Formula  Symmetry  System  Theory  Remark  Result  expt.
AlV2  I4/mcm  -  r2SCAN  doubtful; without LO-TO splitting  top optical phonon 539 cm⁻¹  -
HfK2Li2Se4  C2/m  -  HSE06  -  elastic Debye temperature 244.4 K  -
MgZr2Mo  P4/mmm  -  LDA  doubtful: it includes the strain energy of another functional's geometry  energy of formation 0.00 eV per atom  -
BaO6SrTiZr  P4mm  -  LAK  -  calculated smallest direct gap 2.781 eV  -
ZnCuHf2O6  R3  -  LDA  -  density of states within about 0.2 eV of the Fermi level 0.419 states/eV per atom; spin polarisation near the Fermi level -99.01 %; largest spin moment on one atom 0.588 μB  -
AgInS2  Ama2  -  PET-OMAD-S (machine-learned potential)  -  energy of formation -0.39 eV per atom  -
Ca2CoO2S2Zn  P3m1  -  CHGNet 0.3.0 (machine-learned potential)  -  bulk modulus 57 GPa  -
CaPb3Ge2O8  C2  +1% uniaxial strain along [010]  r2SCAN  -  calculated band gap 3.34 eV  -
FeB-type HfSi  Pnma  -  MACE-MPA-0 (machine-learned potential)  -  energy of formation -0.83 eV per atom  formation enthalpy = -142.26 kJ/mol, or -0.73719 eV/atom
CaCdAs  C2/m  -  SevenNet-l3i5+D3(BJ) (machine-learned potential)  -  lowest optical phonon at the zone centre (negative if imaginary) 62.14 cm⁻¹  -
GaRu3  Pm-3m  -  SevenNet-0 (machine-learned potential)  -  energy of formation -0.01 eV per atom  -
MnCu2Pt2Pd4  Imm2  -  PET-OMat-S (machine-learned potential)  -  shear modulus (Hill average) 57.26 GPa; Young's modulus (Hill average) 151.2 GPa; Poisson's ratio (Hill average) 0.320; longitudinal speed of sound in a polycrystal 4.129 km/s; transverse speed of sound in a polycrystal 2.125 km/s; elastic Debye temperature 290.4 K  -
A15 CoV3  -  -3% uniaxial strain along [001], other dimensions held  MEAM (force field)  -  energy relative to the unstrained cell 9.174 meV/atom; uniaxial stress, positive in tension -7.800 GPa  -
Al3As3InSb  P3m1  on the lattice of GaAl3SbAs3  r2SCAN  -  shear modulus (Hill average) 35.66 GPa; Young's modulus (Hill average) 93.37 GPa; elastic constant C11 132.9 GPa; elastic constant C12 60.16 GPa; elastic constant C13 46.77 GPa  -
FePd5  Cmmm  -  r2SCAN+rVV10  -  net moment 0.86 μB per atom  -
Ca6Eu  R-3  +2.4% biaxial strain in the (0001) plane, other dimensions held  PBEsol  -  spin polarisation near the Fermi level 12.67 %; largest spin moment on one atom 7.149 μB; energy relative to the unstrained cell 6.362 meV/atom; mean in-plane stress, positive in tension 0.964 GPa  -
rhodochrosite (CMnO3)  R-3c  +2% uniaxial strain along [0001], other dimensions held  PBEsol  doubtful  hole mass (harmonic mean over directions) 3.280 m_e  -
LaOsSbO6  P312  -  vdW-DF-cx  -  volume 14.4 Å³ per atom  -
AlCo4Fe2Zn  P4/nmm  -  SevenNet-l3i5 (machine-learned potential)  without LO-TO splitting  top optical phonon 320 cm⁻¹  -
CaHfN2  P4/nmm  -  DD-RSH-CAM  -  calculated smallest direct gap 3.118 eV  -
Cr2B3  Cmcm  +0.5% uniaxial strain along [010]  SevenNet-l3i5 (machine-learned potential)  -  energy relative to the unstrained cell 0.212 meV/atom; uniaxial stress, positive in tension 1.727 GPa  -
Y2MnNi4P3  P-4m2  -  HSE06  doubtful: it includes the strain energy of another functional's geometry  energy of formation -0.97 eV per atom  -
FeLaO3  Imma  -  PBEsol  -  volume 11.8 Å³ per atom  FeLaO3 (Pnma): volume = 12.14 Å³/atom (275 K, diffraction)
O4Sn3  P2_1/c  +1.5% biaxial strain in the (100) plane  r2SCAN+rVV10  -  longest distance from Sn to its first shell of neighbours 2.125 Å; strain normal to the (100) plane -0.918 %  -
AuCo9Sn2  P-3m1  -  HSE06  -  net moment 1.28 μB per atom  -
CuSnBi  R-3m  on the lattice of NiSnBi  rVV10  -  calculated band gap 0.00 eV  -
AlRu6  R-3  -  r2SCAN  -  volume 14.1 Å³ per atom  -
NaCl-type SeZn  -  -  rev-vdW-DF2  -  density of states within about 0.2 eV of the Fermi level 0.376 states/eV per atom; mean Fermi velocity 4.679 10⁵ m/s; energy relative to the R-3m structure 112.6 meV/atom  -
AlGaIn5N7  R3m  -  GFN1-xTB (tight binding)  -  volume 13.3 Å³ per atom  -
N2NaV  Fd-3m  -  HSE03  -  calculated smallest direct gap 1.132 eV  -
BaCu2O3  Cmmm  -0.5% biaxial strain in the (001) plane  vdW-DF-C09  -  density of states within about 0.2 eV of the Fermi level 0.296 states/eV per atom  -
MnPdS3Se  Cm  -  SCAN+rVV10  -  largest spin moment on one atom 3.108 μB  -